DFT results

Calculations on chalcopyrite ZnSnN2 (I-42d, tetragonal) with PBEsol+SOC yield a computed band gap of 0.00 eV. With PBEsol+DMFT, we obtain for hexagonal ordered TiSb0.5P0.5 (P63/mmc, hexagonal) a computed band gap of 0.00 eV. With LDA, we obtain for orthorhombic NbMo (Imma, orthorhombic) a bulk modulus of 241 GPa. Calculations on tetragonal PtNi2Co3 (P4/mmm, tetragonal) with PBEsol+SOC yield a net moment of 1.13 μB per atom. Calculations on tetragonal ZrZn2Ga (P4/mmm, tetragonal) with r2SCAN yield an energy of formation of -0.47 eV per atom. With PET-OMAD-S (machine-learned potential), we obtain for cubic MgRh2Si (Fm-3m, cubic) a longitudinal speed of sound in a polycrystal of 6.047 km/s, a transverse speed of sound in a polycrystal of 3.154 km/s and an elastic Debye temperature of 445.8 K. With r2SCAN, we obtain for NiAs-type MgTe (biaxially strained by -1.5% in the (11-20) plane) a static permittivity of 17.3. Measurements on unstrained MgTe (β, wurtzite, P63mc) find a static permittivity of 6.1. Calculations on monoclinic In3GaP3As (Pm, monoclinic) (biaxially strained by -2.25% in the (001) plane) with PBEsol yield a lowest optical phonon at the zone centre (negative if imaginary) of 50.04 cm⁻¹. With r2SCAN, we obtain for tetragonal ZnInGa (P4/nmm, tetragonal) a lowest optical phonon at the zone centre (negative if imaginary) of 42.72 cm⁻¹. With PBEsol, we obtain for L10 VPt a density of states within about 0.2 eV of the Fermi level of 0.697 states/eV per atom and a mean Fermi velocity of 4.513 10⁵ m/s. Calculations on orthorhombic Ti6W3Ni2Pd (Immm, orthorhombic) with EAM (force field) yield a transverse speed of sound in a polycrystal of 2.350 km/s and an elastic Debye temperature of 311.3 K. With PET-OMAD-S (machine-learned potential), we obtain for cubic IrRhAgGa (F-43m, cubic) (remark: without LO-TO splitting) a top optical phonon of 226 cm⁻¹. With PBEsol, we obtain for cubic Mn (Pm-3n, cubic) a volume of 10.4 Å³ per atom. Measurements on Mn (I-43m) find a volume of 12.20 Å³/atom (diffraction). Calculations on LiNbOsSi (F-43m) with r2SCAN (remark: without LO-TO splitting) yield a top optical phonon of 454 cm⁻¹. Calculations on K2OsZnC6N6 (Fm-3m) with LDA yield an energy of formation of -0.12 eV per atom. Calculations on TaMo5 (P2/m) (+2% uniaxial strain along [100], other dimensions held) with EAM (force field) (remark: without LO-TO splitting) yield a top optical phonon of 266 cm⁻¹.